* glaserite-type K3NaSe2O8 (P-3m1), -1.5% uniaxial strain along [1-100]: HSE06@PBE theoretical E<sub>gap</sub> 6.0 eV
* RuRh (P2/m), +2.25% biaxial strain in the (010) plane: DFT-PBE theoretical E<sub>gap</sub> 0.0 eV
* Hf<sub>2</sub>N<sub>2</sub>O (No. 139), at 4.5 GPa: MS2 theoretical E<sub>gap</sub> 2.1 eV
* Zn<sub>2</sub>PCl (No. 156): SCAN theoretical E<sub>gap</sub> 0.0 eV
* GaN (P63/mmc), at 1.5 GPa: DFT-HSE06 theoretical E<sub>gap</sub> 2.5 eV; vs measured: GaN (hexagonal) at ambient pressure: band gap 3.4 eV (298 K, direct, approximate)
* titanium(IV) oxide (No. 180): GLLB-SC theoretical E<sub>gap</sub> 5.7 eV; vs measured: TiO2 (anatase, I41/amd): band gap 3.2 eV
* ordered Mg<sub>0.75</sub>Hg<sub>0.25</sub> (No. 221): revPBE theoretical E<sub>gap</sub> 0.0 eV; vs measured: Mg0.75Hg0.25 (hP8 (Na3As), P63/mmc): band gap 0 eV (a metal, no gap)
* Ti3MoS8 (P-6m2): DFT-PBE theoretical E<sub>gap</sub> 0.0 eV
* ordered Ge<sub>0.2</sub>Sn<sub>0.8</sub> (No. 166): DFT-PBEsol theoretical E<sub>gap</sub> 0.0 eV
* ordered Cd<sub>0.5</sub>Hg<sub>0.5</sub>S (No. 160), +1% uniaxial strain along [11-20]: HSE06@PBE theoretical E<sub>gap</sub> 0.9 eV
* anhydrous calcium sulfate (No. 216), +2% uniaxial strain along [111], other dimensions held: DFT-r2SCAN theoretical E<sub>gap</sub> 5.7 eV
* Y<sub>3</sub>Sc<sub>2</sub>InAs<sub>6</sub> (No. 156): DFT-r2SCAN theoretical E<sub>gap</sub> 0.0 eV
* open-framework elemental silicon (Si24), -3.6% uniaxial strain along [010]: SCC-DFTB (tight binding) theoretical E<sub>gap</sub> 1.9 eV; vs measured: unstrained Si (Cmcm): band gap 1.29 eV (powder, optical absorption edge)
* titanium disulphide, freestanding sheet: DFT-r2SCAN theoretical E<sub>gap</sub> 0.3 eV
* Ba<sub>2</sub>SrTi<sub>3</sub>O<sub>9</sub> (No. 38): PBE0 theoretical E<sub>gap</sub> 4.2 eV
* ordered Si<sub>1.5</sub>Ge<sub>1.5</sub>N<sub>4</sub> (No. 6): WC theoretical E<sub>gap</sub> 3.0 eV
* SrFeNO<sub>2</sub> (No. 123), -1% biaxial strain in the (001) plane: DFT-PBEsol theoretical E<sub>gap</sub> 0.0 eV
* ordered W<sub>0.5</sub>Mo<sub>0.5</sub>Se<sub>2</sub> (No. 187), -2.25% uniaxial strain along [0001], other dimensions held: GW (G0W0 from PBE) theoretical E<sub>gap</sub> 1.0 eV; vs measured: W0.5Mo0.5Se2 (monolayer, P63/mmc): optical gap 1.57 eV (monolayer, 300 K, photoluminescence)
* ZrGeO4 (Cmmm): TASK theoretical E<sub>gap</sub> 2.6 eV
* CuGaCr<sub>4</sub>S<sub>8</sub> (No. 216): DFT-PBEsol theoretical E<sub>gap</sub> 0.0 eV
* In<sub>2</sub>CrO<sub>6</sub> (No. 162), +3% uniaxial strain along [0001], other dimensions held: DFT-PBE theoretical E<sub>gap</sub> 0.5 eV
* ordered CuS<sub>0.5</sub>Se<sub>0.5</sub> (No. 156), +1.5% uniaxial strain along [0001], other dimensions held: DFT (LDA) theoretical E<sub>gap</sub> 0.0 eV
* Au2CuClBr2 (P3m1): DFT (LDA) theoretical E<sub>gap</sub> 0.0 eV
* silver aluminium oxide (No. 160): RPBE+D3+SOC theoretical E<sub>gap</sub> 1.1 eV; vs measured: AgAlO2 (β, cristobalite type): band gap 2.95 eV